Task: estimate the SevenNet-0 (machine-learned potential) result for Cd<sub>4</sub>S<sub>2</sub>SeTe (space group P1).
Answer: aggregate shear-wave velocity V<sub>S</sub> 1.516 km s⁻¹ and θ<sub>D</sub> from the mean sound velocity 164.8 K

Task: estimate the PBEsol+D3 result for Ga<sub>2</sub>SeTe (space group R3m).
Answer: calculated minimum direct band gap 0.247 eV
Experimentally, GaTe0.5Se0.5 (alloy, monoclinic, C2/m) has a band gap of 1.8 eV (nanostructure, photoluminescence).

Q: What does PBE+U give for weberite CoF<sub>7</sub>GaNa<sub>2</sub>?
A: The E<sub>f</sub> is -2.8 eV/atom.

Q: What does PBE0 give for PtSiTi (space group F-43m) (-2.4% biaxial strain in the (001) plane, other dimensions held)?
A: The calculated bandgap is 2.3 eV.

Task: estimate the MACE-MPA-0 (machine-learned potential) result for Al<sub>2</sub>NbO<sub>8</sub>Ta (space group Immm).
Answer: bulk modulus 199 GPa

Q: What does HSE06@PBE give for MgO<sub>2</sub>Zn (space group Ima2) (+2.25% uniaxial strain along [010], other dimensions held)?
A: The calculated minimum direct band gap is 3.468 eV.
As measured, MgO2Zn (alloy, P63mc) has a band gap of 4.5 eV (film).

Task: estimate the DFT (LDA) result for MoS<sub>2</sub>Te<sub>2</sub>Ti (space group P-6m2) (+0.75% biaxial strain in the (0001) plane).
Answer: N(E) within ~0.2 eV of E<sub>F</sub> 0.646 states/eV per atom, max. atomic spin moment m<sub>s</sub> 0.000 Bohr magnetons and spin polarisation near the Fermi level 11.05 %

Task: estimate the WC result for CsCl-type InRh (space group Pm-3m).
Answer: V/N 16 Å3/atom
Experiment gives it a volume of 16.32 Å³/atom (diffraction).

Q: What does WC give for an ultrathin sheet of PtS<sub>2</sub>Se<sub>2</sub>Zr (+3% uniaxial strain along a shortest lattice vector)?
A: The calculated minimum direct band gap is 1.026 eV.

Q: What does DFT (LDA) give for AlRu<sub>3</sub> (space group Fm-3m)?
A: The ρ<sub>calc</sub> is 10.29 g cm⁻³, the average nearest-neighbor distance ⟨d<sub>NN</sub>⟩ is 2.587 angstrom, the lattice parameter a is 5.974 angstrom and the average distance from the Ru site to its 8 nearest neighbors is 2.587 angstrom.

Q: What does PET-OMat-S (machine-learned potential) give for N<sub>2</sub>RuW (space group P3m1)?
A: The bulk modulus is 238 GPa.

Q: What does DFT-PBE give for OsSe2 (space group Pnnm)?
A: The bulk modulus is 140 GPa.

Q: What does PET-OMAD-S (machine-learned potential) give for Cs<sub>2</sub>Se (space group P6<sub>3</sub>/mmc)?
A: The V/N is 39 Å3/atom.

Task: estimate the DFT-PBEsol result for Pt2Bi3As (space group P21) (on the lattice of Pt2Bi3P).
Answer: N(E) within ~0.4 eV of E<sub>F</sub> 0.314 states/eV per atom

Task: estimate the DFT-PBEsol result for B20 CoSi (space group P2<sub>1</sub>3) (+2% uniaxial strain along [001]) (remark: without LO-TO splitting).
Answer: maximum zone-center phonon frequency (no LO-TO splitting) 445 1/cm
Experimentally, unstrained CoSi (P213) has a highest zone-centre phonon of 420 cm⁻¹ (single crystal, infrared reflectivity).

Q: What does DFT-PBE give for tetragonal Ruddlesden-Popper Hf<sub>2</sub>O<sub>7</sub>Sr<sub>3</sub> (+1.6% biaxial strain in the (001) plane)?
A: The average electron effective mass is 0.53 m₀.

Task: estimate the DFT (r2SCAN) result for Ta<sub>3</sub>W<sub>2</sub> (space group Fmmm) (-1% uniaxial strain along [100]).
Answer: lattice parameter a 3.193 angstrom, unit-cell parameter b 4.647 angstrom, unit-cell parameter c 22.94 angstrom, ρ<sub>calc</sub> 17.77 g cm⁻³, average nearest-neighbor distance ⟨d<sub>NN</sub>⟩ 2.747 angstrom and d<sub>min</sub>(W–first shell) 2.686 angstrom

Q: What does PBEsol+D3(BJ) give for gamma-BrCu (space group F-43m) (remark: doubtful)?
A: The G<sub>H</sub> is 10.68 GPa, the modulus of elasticity (Hill average) is 30.42 GPa, the elastic constant C<sub>11</sub> is 74.44 GPa, the elastic constant C<sub>12</sub> is 63.03 GPa, the elastic constant C<sub>44</sub> is 16.23 GPa and the ν (Hill average) is 0.424.
Experiment gives it a C11 of 43.5 GPa, a C12 of 34.9 GPa and a C44 of 14.7 GPa.

Q: What does DFT-PBE give for Ag<sub>6</sub>InSn (space group P4/mmm)?
A: The lattice parameter a is 4.245 angstrom, the unit-cell parameter c is 8.528 angstrom, the ρ<sub>calc</sub> is 9.519 g cm⁻³, the average nearest-neighbor distance ⟨d<sub>NN</sub>⟩ is 2.996 angstrom, the d<sub>min</sub>(In–first shell) is 2.994 angstrom and the largest In–ligand distance in the first coordination shell is 3.001 angstrom.

Q: What does DFT (r2SCAN) give for wurtzite MgO (+2% biaxial strain in the (11-20) plane)?
A: The harmonic average of the effective mass of holes over crystal directions is 1.099 m₀.

Q: What does HSE06@PBE give for Cl<sub>6</sub>K<sub>2</sub>RbSb (space group Fm-3m)?
A: The calculated minimum direct band gap is 4.171 eV.

Q: What does DFT-PBE give for Hg<sub>2</sub>S<sub>6</sub>SeZn<sub>5</sub> (space group R3m) (-2.25% biaxial strain in the (0001) plane)?
A: The V/N is 22 Å3/atom.

Task: estimate the HSE03 result for BN (space group P-6m2).
Answer: calculated minimum direct band gap 5.569 eV
Experiment gives BN (hexagonal (layered), P63/mmc) a smallest direct gap of 6.42 eV (film, 300 K, photocurrent excitation spectroscopy).

Q: What does PET-MAD-S 1.6+D3(BJ) (machine-learned potential) give for Al<sub>2</sub>AsSb (space group P3m1)?
A: The min. optical phonon freq. at Γ (imag. as negative) is 62.21 1/cm.

Task: estimate the DFT-PBEsol result for O<sub>4</sub>RuSrZn (space group I4mm).
Answer: E<sub>f</sub> -1.4 eV/atom

Task: estimate the DFT-PBEsol result for MoN<sub>5</sub>Ti<sub>4</sub> (space group R-3m) (remark: doubtful: it includes the strain energy of another functional's geometry).
Answer: E<sub>f</sub> -1.8 eV/atom

Q: What does SevenNet-0 (machine-learned potential) give for Au<sub>4</sub>In<sub>7</sub>Sb (space group R3m)?
A: The bulk modulus is 47 GPa.

Task: estimate the SevenNet-l3i5 (machine-learned potential) result for antiperovskite Sc3AlC (space group Pm-3m).
Answer: V/N 18 Å3/atom

Q: What does hybrid DFT (HSE06) give for cubic SrTiO3 (space group Pm-3m) (-1% biaxial strain in the (001) plane)?
A: The calculated minimum direct band gap is 3.569 eV.
In the lab, unstrained SrTiO3 (cubic perovskite, Pm-3m) shows a smallest direct gap of 3.75 eV.

Task: estimate the DFT-PBEsol result for C<sub>2</sub>SiW (space group P3m1) (-0.5% biaxial strain in the (0001) plane).
Answer: lattice parameter a 3.077 angstrom, unit-cell parameter c 11.12 angstrom, ρ<sub>calc</sub> 8.594 g cm⁻³, average nearest-neighbor distance ⟨d<sub>NN</sub>⟩ 1.931 angstrom, d<sub>min</sub>(W–first shell) 2.006 angstrom and largest W–ligand distance in the first coordination shell 2.098 angstrom

Q: What does DFT (r2SCAN) give for Si<sub>11</sub>Sn (space group C222)?
A: The largest Sn–ligand distance in the first coordination shell is 2.830 angstrom.

Q: What does DFT-PBEsol give for AlO<sub>4</sub>ScZn (space group R3m) (-3.6% biaxial strain in the (0001) plane, other dimensions held)?
A: The average electron effective mass is 0.44 m₀.